First-principles data

rutile VO2 [P42/mnm], at 5 GPa
functional: DFT (r2SCAN)
atomic volume: 9.5 Å^3/atom
observed: VO2 (P42/mnm) at ambient pressure: volume = 9.77 Å³/atom (diffraction)

rhombohedral BeZnTe2 [R3m], +2.4% biaxial strain in the (0001) plane
functional: MACE-MPA-0 (machine-learned potential)
atomic volume: 27.2 Å^3/atom

orthorhombic MnCo [Pmma]
functional: hybrid DFT (HSE06)
atomic volume: 9.8 Å^3/atom

Sc2CF2 [R-3m]
functional: r2SCAN+D3(BJ)
atomic volume: 13.0 Å^3/atom

Cd2OTe [I-42d]
functional: DFT (r2SCAN)
atomic volume: 23.8 Å^3/atom

tetragonal AuCu5Ga2 [I4/mmm]
functional: MACE-MPA-0 (machine-learned potential)
atomic volume: 13.6 Å^3/atom

tetragonal LaMnPb [P4/nmm]
functional: DFT (PBEsol)
remark: not the ground state
atomic volume: 25.9 Å^3/atom

tetragonal CuInGa4S8 [P-42m]
functional: PET-OMAD-S (machine-learned potential)
atomic volume: 20.8 Å^3/atom